Simulation summary

Calculations on HgCd5S2Te4 [P3m1] with DFT-r2SCAN yield a crystallographic density Dx of 5.806 g/cm3, a ⟨dNN⟩ of 2.695 Å, a cell length a of 4.479 Å, a lattice parameter c of 22.01 Å and an average of the 4 shortest interatomic distances from the Hg site of 2.746 Å. With HSEsol, we obtain for VMoIrCu [Pmmm] a DOS within ~0.2 eV of EF of 0.440 states/eV per atom and an average Fermi velocity of 5.779 10⁵ m/s. Calculations on ordered GaP0.25As0.25Sb0.5 [Pmm2] with HSEsol yield a computed lowest direct bandgap of 0.922 eV. Calculations on H5NBr2 [Imm2] (4 GPa) with r²SCAN+D3(BJ) yield a softest optical mode frequency at q = 0 (negative if unstable) of 91.74 cm⁻¹. Calculations on ordered AlP0.2As0.8 [I-4] with evGW0@PBEsol yield a computed VBM–CBM gap of 2.03 eV. With rVV10, we obtain for Hf3TaSe6Te2 [P2/m] a DOS within ~0.4 eV of EF of 0.321 states/eV per atom, a Voigt–Reuss–Hill shear modulus of 22.97 GPa, a polycrystalline Young's modulus (Hill) of 56.30 GPa and a ν_VRH of 0.226. Calculations on orthorhombic tungsten phosphide (+4.5% (001) biaxial strain, out-of-plane dimension fixed) with SCAN yield a DOS within ~0.2 eV of EF of 0.481 states/eV per atom. With DFT-r2SCAN, we obtain for ZrIn3 [I4/mmm] (+2.4% biaxial strain in the (001) plane) a softest optical mode frequency at q = 0 (negative if unstable) of 74.43 cm⁻¹. Calculations on ordered Hf0.5Ti0.5SeTe [Pm] with DFT (LDA) yield a DOS within ~0.2 eV of EF of 0.334 states/eV per atom. Calculations on V3Ta2NbC6 [P4mm] with SevenNet-0 (machine-learned potential) yield a C44 of 61.28 GPa, a ν_VRH of 0.366, a polycrystalline longitudinal sound velocity of 6.967 km/s, a speed of sound (shear waves, polycrystal) of 3.204 km/s and a θD from elastic constants of 494.9 K. With DFT-r2SCAN, we obtain for Cr2PtAu5 [I4/mmm] a DOS within ~0.2 eV of EF of 0.419 states/eV per atom, a degree of spin polarisation around EF of 58.77 % and a maximum atom-resolved spin moment of 3.974 Bohr magnetons. With GAM, we obtain for Pb3SnTe4 [C2/m] a θD from elastic constants of 169.1 K. With PET-OMat-S (machine-learned potential), we obtain for RbLuS2 [P63/mmc] (same cell size and shape as RbScS2) (remark: without LO-TO splitting) a highest optical phonon frequency at Γ of 309 cm⁻¹. Calculations on ordered Ga0.75Al0.25P [P-4m2] (biaxially strained by -1.5% in the (001) plane) with DFT-r2SCAN yield a strain-induced change in total energy of 4.509 meV/atom and a half-trace of the in-plane stress tensor (compression negative) of -2.340 GPa. With PET-OMAD-S (machine-learned potential), we obtain for Zr2TiSiO8 [C222] an atomic volume of 12.0 Å³/atom. Calculations on ordered Ge0.25Si0.75 [P3m1] with DFT-r2SCAN yield an atomic volume of 20.7 Å³/atom. Calculations on Ru4NiPd3P4 [P-43m] with WC (remark: doubtful) yield a DOS within ~0.4 eV of EF of 0.520 states/eV per atom. Calculations on YAuS2 [P2/m] with HISS yield a computed VBM–CBM gap of 2.21 eV. With vdW-DF3-opt2, we obtain for ordered Zn0.5Cd0.5Ge0.5Si0.5As2 [I-4] a ΔHf of -0.05 eV/atom. Calculations on NaCa2SbO [P4/mmm] with DFT-PBEsol yield a directionally averaged hole effective mass (harmonic mean) of 0.139 m_e, a Voigt–Reuss–Hill shear modulus of 44.99 GPa, a polycrystalline Young's modulus (Hill) of 106.8 GPa, a C11 of 116.4 GPa and a C12 of 36.93 GPa. With SevenNet-l3i5 (machine-learned potential), we obtain for TaNbSi [Fmmm] a B0 of 202 GPa. With SOGGA11, we obtain for In3GaSb4 [I-42m] a ΔHf of 0.04 eV/atom. When Cs2PdF6 (Fm-3m) at ambient pressure is measured, the volume is 20.25 Å³/atom (diffraction). With DFT-r2SCAN, we obtain for Cs2PdF6 [P-3m1] (at 5 GPa) an atomic volume of 16.2 Å³/atom. With DFT-PBEsol, we obtain for ordered ScZn2Al0.5Ga1.5 [C222] a softest optical mode frequency at q = 0 (negative if unstable) of 14.04 cm⁻¹.